Simulation summary

r2SCAN meta-GGA gives AlGa2As2Sb (P3m1) (+1.5% [11-20] uniaxial strain) a volume of 25.0 Å³/atom.

GGA-PBEsol predicts that Cd6S5Se (P-3m1) has a bulk modulus B0 of 82 GPa.

GGA-PBE predicts that ordered In0.25Ga0.75Sb (R3m) has a bulk modulus B0 of 42 GPa.

GGA-PBE predicts that TaZnYSrO6 (F-43m) (constrained to the SrLaZnTaO6 lattice) has a CBM effective mass of 0.80 m_e.

GW (G₀W₀@PBE) gives SiGe (P3m1) a calculated Eg (direct) of 1.119 eV.

GW (G₀W₀@PBE) predicts that SiC2 (P-3m1) has a calculated Eg (direct) of 2.981 eV.

GGA-PBE predicts that LuZn3PAs2 (P-6m2) (+1% uniaxial strain along [0001]) has a calculated Eg (direct) of 0.885 eV.

GFN1-xTB (tight binding) gives wurtzite CuI a volume of 29.7 Å³/atom. Measurements on it find a volume of 28.51 Å³/atom (diffraction).